Computed values

Within r2SCAN, for the best-conducting or the mean polarisation, V7W [Im-3m] (remark: above a zero of ε1 at 1.57 eV that is too damped to count) is found to have an energy of the lowest plasmon for the best-conducting or the mean polarisation of 10.66 eV.

hafnium digermanide (HfGe2) [P6222] was studied in r2SCAN, where its volume equals 17.6 Å³/atom. Measurements on HfGe2 (Cmcm) find a volume of 18.03 Å³/atom (diffraction).

zircon-type scandium arsenate was studied in a photodiode's simulation (drift-diffusion, with HSE06's gap and AMSET on r2SCAN's bands), where its photodiode bandwidth equals 3.54 GHz, its bandwidth-efficiency product equals 2.14 GHz, its saturation current density equals 2077.7 A/cm² and its quantum efficiency at 193 nm equals 61 %.

Within Ziman's formula (on r2SCAN's electron-phonon coupling, with PBEsol's spin-orbit correction), Cr3Si-type Mo3Sn is found to have a rise of the phonon-limited resistivity with temperature at 300 K in r2SCAN, with any correction for spin-orbit coupling of 0.372 % per K.